{"compound": "TiVP4O14", "space_group": "P1", "method": "MACE-MPA-0+D3(BJ) (machine-learned potential)", "cell volume per atom [A^3/atom]": 13.1}
{"compound": "Co", "space_group": "No. 227", "observed": "Co (Fm-3m): volume = 11.13 Å³/atom (diffraction)", "method": "PBE", "cell volume per atom [A^3/atom]": 11.5}
{"compound": "CdHgTe₂", "space_group": "No. 160", "method": "PBEsol", "cell volume per atom [A^3/atom]": 34.4}
{"compound": "CuZn", "space_group": "No. 166", "observed": "CuZn (Pm-3m): volume = 12.77 Å³/atom (diffraction)", "method": "MACE-MPA-0 (machine-learned potential)", "cell volume per atom [A^3/atom]": 13.1}
{"compound": "IrMoO₅", "space_group": "No. 6", "method": "PBEsol", "cell volume per atom [A^3/atom]": 12.9}
{"compound": "Ta₂Si", "space_group": "No. 140", "method": "PET-OMAD-S (machine-learned potential)", "cell volume per atom [A^3/atom]": 15.8}
{"compound": "Cd2TeS", "space_group": "P-4m2", "method": "PBE+D3(BJ)", "cell volume per atom [A^3/atom]": 29.3}
{"compound": "ferroelectric LiTaO3", "space_group": "R3c", "observed": "volume = 10.56 Å³/atom (diffraction)", "method": "PBEsol", "cell volume per atom [A^3/atom]": 10.5}
{"compound": "Mg₆Zn₂Te₇Se", "space_group": "No. 44", "method": "r2SCAN", "cell volume per atom [A^3/atom]": 25.8}
{"compound": "W₂P₃N", "space_group": "No. 8", "method": "r2SCAN", "cell volume per atom [A^3/atom]": 14.6}
{"compound": "β-FeB", "space_group": "No. 62", "observed": "volume = 8.23 Å³/atom (300 K, diffraction)", "method": "PBE", "cell volume per atom [A^3/atom]": 8.0}
{"compound": "Mg₅ZnSi₂O₁₀", "space_group": "No. 12", "method": "SevenNet-l3i5 (machine-learned potential)", "cell volume per atom [A^3/atom]": 10.8}
{"compound": "TaNbP₂O₁₀", "space_group": "No. 99", "method": "MACE-MPA-0 (machine-learned potential)", "cell volume per atom [A^3/atom]": 12.5}
{"compound": "Bi₄S₄I₃Cl", "space_group": "No. 6", "method": "PBE+D3(BJ)", "cell volume per atom [A^3/atom]": 28.8}
{"compound": "K₂WBrCl₅", "space_group": "No. 107", "method": "PET-OMat-S (machine-learned potential)", "cell volume per atom [A^3/atom]": 29.4}
{"compound": "tetragonal MoO₂", "observed": "volume = 11.02 Å³/atom (diffraction)", "method": "CHGNet 0.3.0 (machine-learned potential)", "cell volume per atom [A^3/atom]": 12.2}
{"compound": "MgZnO₂", "space_group": "No. 160", "method": "MACE-MPA-0 (machine-learned potential)", "cell volume per atom [A^3/atom]": 12.3}
{"compound": "ilmenite-type LiAsO₃", "observed": "volume = 9.48 Å³/atom (diffraction)", "method": "MACE-MPA-0 (machine-learned potential)", "cell volume per atom [A^3/atom]": 10.1}
{"compound": "Ta₃NbO₁₀", "space_group": "No. 8", "method": "SevenNet-l3i5 (machine-learned potential)", "cell volume per atom [A^3/atom]": 14.2}
{"compound": "HfTaN₂", "space_group": "No. 187", "method": "CHGNet 0.3.0 (machine-learned potential)", "cell volume per atom [A^3/atom]": 11.1}
{"compound": "CdZn₅TeS₂Se₃", "space_group": "No. 8", "method": "LDA", "cell volume per atom [A^3/atom]": 22.3}
{"compound": "MoGeSi", "space_group": "No. 107", "method": "LDA", "cell volume per atom [A^3/atom]": 13.8}
{"compound": "CdZnS₂", "space_group": "No. 160", "method": "PBEsol", "cell volume per atom [A^3/atom]": 21.9}
{"compound": "RuNiSi4", "space_group": "P4/mmm", "method": "r2SCAN", "cell volume per atom [A^3/atom]": 13.9}
{"compound": "NaBiSSe", "space_group": "R3m", "method": "PBEsol", "cell volume per atom [A^3/atom]": 24.9}
{"compound": "In₃GaSe₂S₂", "space_group": "No. 6", "method": "r2SCAN+D3(BJ)", "cell volume per atom [A^3/atom]": 26.7}
{"compound": "CdCu₂", "space_group": "No. 139", "method": "PET-MAD-S 1.6 (machine-learned potential)", "cell volume per atom [A^3/atom]": 14.3}
{"compound": "2H-SnS₂", "space_group": "No. 164", "method": "PET-OMat-S+D3(BJ) (machine-learned potential)", "cell volume per atom [A^3/atom]": 22.6}
{"compound": "HfSnZr2S8", "space_group": "P2/m", "method": "rev-vdW-DF2", "cell volume per atom [A^3/atom]": 22.5}
{"compound": "LaSc₇", "space_group": "No. 187", "method": "PBEsol", "cell volume per atom [A^3/atom]": 24.9}
{"compound": "InGa₄As₃Sb₂", "space_group": "No. 8", "method": "PET-OMAD-S (machine-learned potential)", "cell volume per atom [A^3/atom]": 26.0}
{"compound": "Li4AlGa3C4", "space_group": "P-43m", "method": "LDA", "cell volume per atom [A^3/atom]": 9.6}